Calculated properties

Calculations on NaCl-type NaH ((001) biaxial strain, ε = -1%) with DFT (LDA) (remark: without LO-TO splitting) yield an ω_max(Γ) of 594 cm⁻¹. When unstrained NaH (Fm-3m) is measured, the highest zone-centre phonon is 500.3 cm⁻¹ (powder, zone-centre TO phonon). Calculations on YGaN2 (space group P-3m1) with PW91 yield a hole eff. mass (directional harmonic avg.) of 0.436 m_e. Calculations on CuAgGeO3 (space group Pmm2, No. 25) with DFT-PBE yield a magnetization M of 0.02 μB per atom. With SevenNet-l3i5 (machine-learned potential), we obtain for hcp Co (under biaxial strain of -4.5% in the (0001) plane, other dimensions fixed) (remark: without LO-TO splitting) an ω_max(Γ) of 329 cm⁻¹. With DFT-PBE, we obtain for Sc3YBN5 (space group R3m, No. 160) a theoretical band gap of 0.00 eV. Calculations on ordered Hf0.5Ti0.5N (space group P-6m2, No. 187) with DFT-r2SCAN yield a D(E) averaged from about 0.2 eV below to about 0.2 eV above E_F of 0.271 states/eV per atom and a mean Fermi velocity ⟨v_F⟩ of 4.080 10⁵ m/s. Calculations on Ti4Se5Te3 (space group Pm) (on the lattice of Mo4Se5Te3) with r²SCAN+D3(BJ) yield a D(E) averaged from about 0.4 eV below to about 0.4 eV above E_F of 0.483 states/eV per atom. Calculations on W2MoSi6 (space group C2/m, No. 12) ((001) biaxial strain, ε = -3%) with DFT-PBE yield a lattice parameter a of 8.250 Å, a unit-cell parameter b of 3.128 Å, a c lattice constant of 9.772 Å, a mass per unit volume of 8.944 g/cm3, a mean nearest-neighbour distance of 2.554 Å and a shortest Mo nearest-neighbour distance of 2.567 Å.